Calculated properties

MnCo2Pb (Fm-3m, #225), uniaxial strain ε = -0.75% along [001] | MS-B86bl | V/N: 14.0 Å³ per atom
Mg2CdZnS4 (P3m1, #156), under biaxial strain of +2.4% in the (0001) plane, other dimensions fixed | LDA | effective mass of electrons: 0.19 m_e
Ti2WHf3 (P4/mmm, #123) | MACE-MPA-0 (machine-learned potential) | elastic stiffness coefficient c44: 33.35 GPa | Voigt-Reuss-Hill Poisson ratio ν_VRH: 0.386 | v_L (polycrystal): 3.426 km/s | isotropic aggregate V_S: 1.477 km/s | Θ_D (elastic): 183.9 K
BaVO3 (Pm-3m) | PBEsol | theoretical band-gap energy: 0.00 eV
LaInSe2 (Pm, #6) | HSE06 (remark: doubtful: it includes the strain energy of another functional's geometry) | E_form: -1.54 eV atom⁻¹
MnCo4Fe4 (I4/mmm, #139) | HSE06 | magnetization M: 2.70 Bohr magnetons per atom
Cr2Ni2AgAu3 (Fmmm, #69) | PBEsol | magnetization M: 1.02 Bohr magnetons per atom
Mo3Co3Pt (R3m, #160), at p = 8 GPa | r²SCAN | magnetization M: 0.66 Bohr magnetons per atom
La2Pt5Si2 (P4/mmm) | r²SCAN | E_form: -1.09 eV atom⁻¹
AgGaSTe (R3m, #160) | r²SCAN+rVV10 | theoretical band-gap energy: 0.42 eV
hexagonal delafossite ScCuO2 | DD-r²SCANH | theoretical lowest direct band-gap energy E_dir: 4.051 eV [lab value: ScCuO2 (3-layer polytype, R-3m): optical gap = 3.88 eV (powder, UV-vis absorption spectra)]
CdHfO3 (R-3), at 6 GPa | r²SCAN (remark: doubtful) | c-axis lattice parameter: 14.65 angstrom
LiS (P63/mmc) | HSE06 | theoretical lowest direct band-gap energy E_dir: 2.305 eV | harmonic mean of the directional hole effective masses: 0.869 m_e
In4SnTe4 (Pa-3, #205) | BEEF-vdW | effective mass of electrons: 0.07 m_e
BiIn2FeO6 (R3, #146) | HSE06 (remark: not the ground state) | bulk modulus B: 169 GPa
Ti2Co8NiGa (P3m1) | MACE-MPA-0 (machine-learned potential) | Hill shear modulus: 59.45 GPa | isotropic Young's modulus in the Voigt–Reuss–Hill (VRH) scheme: 161.0 GPa | elastic stiffness coefficient c11: 282.4 GPa | elastic stiffness coefficient c12: 149.7 GPa | elastic stiffness coefficient c13: 127.8 GPa | elastic stiffness coefficient c33: 279.1 GPa
Zr12Al5TlN6 (P-62m) | r²SCAN | N(E) within ~0.4 eV of E_F: 0.370 states/eV per atom
IrNi5 (P-62m) | v2-sregTM | N(E) within ~0.2 eV of E_F: 1.383 states/eV per atom | DOS spin polarization near E_F: -61.53 % | highest spin moment of any atom: 0.765 μB
Ag3AsS4 (Pmn2_1, #31) | PBEsol | V/N: 21.7 Å³ per atom [lab value: volume = 22.33 Å³/atom (diffraction)]
W2Ag4CuNi (P4/nmm, #129) | MACE-MPA-0 (machine-learned potential) | E_form: 0.75 eV atom⁻¹
Cd3GeO (Pm-3m) | PBEsol (remark: without LO-TO splitting) | highest Γ-point phonon frequency: 328 cm^-1
NaCuC2 (P4/mmm, #123) | PBEsol | softest optical mode frequency at q = 0 (negative if unstable): 94.33 cm^-1 | energy at which optical absorption first reaches 10 per micrometre: 1.859 eV | reflectance R at λ = 589 nm: 24.47 % | index of refraction n for 589 nm light: 2.738 | imaginary refractive index (589 nm): 0.727 | index of refraction n for 193 nm light: 1.595
Zr3VCN3 (P4/mmm) | MS-PBEl (remark: not the ground state) | E_form: -1.32 eV atom⁻¹
ZrRuMnAl (F-43m) | RPA@PBEsol (remark: doubtful: it includes the strain energy of another functional's geometry) | E_form: -0.46 eV atom⁻¹
Ba2InSbP (P2_1/m, #11), at p = 0.5 GPa | PET-OMat-S (machine-learned potential) | V/N: 36.3 Å³ per atom
Cs2KHS2O8 (C2/m, #12) | GW (G₀W₀@HSE06) | theoretical lowest direct band-gap energy E_dir: 8.809 eV
Hf9Pd11 (I4/m, #87), in the Hf9Ni11 lattice | r²SCAN | ⟨d_NN⟩: 2.643 angstrom | d_avg (Pd site to first-shell neighbours): 2.754 angstrom
Mg2PtPd3 (Cmmm, #65), under biaxial strain of +1.5% in the (001) plane | r²SCAN | largest Pd–ligand distance in the first coordination shell: 2.929 angstrom | perpendicular strain ε_⊥ along the (001) normal: -2.322 %
Zr3MnPd4 (P4/mmm, #123) | r²SCAN | V/N: 17.0 Å³ per atom
Be2CuAlTe4 (I-42m, #121) | HSE06 | theoretical band-gap energy: 2.37 eV
Mn2Ga3 (P4/m, #83), spins antiparallel between neighbouring (001) planes | PBEsol | a-axis lattice constant: 6.057 angstrom | c-axis lattice parameter: 3.691 angstrom | crystal density: 7.823 g cm⁻³ | ⟨d_NN⟩: 2.584 angstrom
NaCP (Cm), at 0.5 GPa | r²SCAN | effective mass of electrons: 0.60 m_e